DFT results

Au3VS2Te2 (Cmm2) by PBEsol -> heat of formation -0.22 eV atom⁻¹
Na3Ag2AuF6 (C2/m, monoclinic), +1.6% biaxial strain in the (001) plane by r2SCAN (remark: without LO-TO splitting) -> highest phonon wavenumber at q = 0 (without LO–TO splitting) 517 cm-1
BeZnTe2 (Pmn21, orthorhombic) by HSE06 -> calculated energy band gap 2.68 eV
CaNiSi2 (R3m, rhombohedral) by SevenNet-0 (machine-learned potential) (remark: without LO-TO splitting) -> highest phonon wavenumber at q = 0 (without LO–TO splitting) 365 cm-1
ordered Ga2GeTe0.5Se0.5 (I-4, tetragonal) by GLLB-SC -> calculated energy band gap 0.57 eV
sodium dititanate (Na2Ti2O5) (C2/m, monoclinic) by RPA@r²SCAN -> heat of formation -2.79 eV atom⁻¹ [experiment: Na2Ti2O5 (orthorhombic): formation enthalpy = -2539.7 kJ/mol (298.15 K)]
CdZnGeSe4 (I-4, tetragonal), +1.2% uniaxial strain along [100] by r2SCAN -> strain energy 0.342 meV atom⁻¹, σ (uniaxial, tension positive) 0.363 GPa
SrMg2Ti2O7 (Imm2, orthorhombic) by r2SCAN -> average volume per atom 11.1 A^3/atom
gadolinium orthogallate (GdGaO3) (C2/m, monoclinic) by PBEsol -> CBM effective mass 0.45 m_e
IrNi4Zn5 (P4/mmm, tetragonal) by TM -> calculated energy band gap 0.00 eV
zinc molybdate (ZnMoO4) (I41/a, tetragonal), at 4 GPa by PBEsol+U -> average volume per atom 10.2 A^3/atom [experiment: ZnMoO4 (P-1) at ambient pressure: volume = 14.27 Å³/atom (diffraction)]
hcp cobalt, +2% uniaxial strain along [1-100], other dimensions held by r2SCAN -> net magnetic moment μ 1.75 Bohr magnetons per atom [experiment: unstrained Co (P63/mmc): saturation moment per atom = 1.716 μB (saturation value at 0 K)]